With CHGNet 0.3.0 (machine-learned potential), we obtain for Fe3Ni2 (space group C2/m) (-2.4% biaxial strain in the (100) plane) an average volume per atom of 11.2 A^3/atom. With DFT (PBEsol), we obtain for Ge₅C₃ (space group Cm) (+1.5% biaxial strain parallel to (001)) an average volume per atom of 14.7 A^3/atom. As measured, PbSe (Fm-3m) has a volume of 28.67 Å³/atom (298 K, diffraction). Calculations on B1 PbSe with DFT (PBEsol) yield an average volume per atom of 28.3 A^3/atom. Calculations on Cd2SSe (space group R3m) (+1% biaxial strain in the (0001) plane) with DFT (PBE) yield an average volume per atom of 28.2 A^3/atom. With DFT (PBE), we obtain for BaSr₂Pb₃O₉ (space group P-3m1) an average volume per atom of 16.1 A^3/atom. As measured, WC (P-6m2) has a volume of 10.32 Å³/atom (diffraction). Calculations on hexagonal WC with DFT (PBEsol) yield an average volume per atom of 10.3 A^3/atom. With PET-OMat-S (machine-learned potential), we obtain for Co₃Ni₄Cu (space group P4mm) (ε_[100] = -2%, uniaxial) an average volume per atom of 10.8 A^3/atom. With PET-OMat-S (machine-learned potential), we obtain for Cd₅S₄Te (space group I-4m2) an average volume per atom of 28.0 A^3/atom. With DFT (PBE), we obtain for CaInAs (space group P3m1) an average volume per atom of 28.4 A^3/atom. Calculations on Ba₂CuTe₃ (space group P-6) with DFT (PBEsol) yield an average volume per atom of 46.6 A^3/atom. With rigid-ion Morse (force field), we obtain for Zn₂ZrTiO₆ (space group C2/m) (-2% biaxial strain parallel to (001)) an average volume per atom of 12.2 A^3/atom. Calculations on WMo₆C₇ (space group P-6m2) (+0.8% biaxial strain parallel to (11-20)) with DFT (PBEsol) yield an average volume per atom of 10.3 A^3/atom.